compound & space group & system & method & result & measured \\
\hline
tetragonal AlPtRuNb & P4mm, no. 99 & - & PET-MAD-S 1.6 (machine-learned potential) & elastic constant C44 92.28 GPa; isotropic Poisson ratio (VRH) 0.352; vL (polycrystal) 4.998 km s⁻¹; transverse elastic wave velocity in the polycrystal 2.386 km s⁻¹; elastic-constant Debye temperature TD 323.8 K & - \\
fcc aluminum & - & +1% uniaxial strain parallel to [110] & RPBE & N(E) within ~0.2 eV of EF 0.396 states/eV per atom; Fermi velocity averaged over the Fermi surface 14.91 10⁵ m/s; directionally averaged bare plasma frequency 12.37 eV; directionally averaged resistivity–mean free path product 5.077 10⁻¹⁶ Ω m²; E(ε) − E(0) 0.702 meV atom⁻¹; uniaxial stress σ (positive in tension) 1.173 GPa & unstrained Al (Fm-3m): plasma energy = 15.2 eV (from fit of measured dielectric function to free-electron model, optical), product of resistivity and mean free path = 7.6 10⁻¹⁶ Ω m² (single crystal, by Fuchs' model, residual resistivity against thickness) \\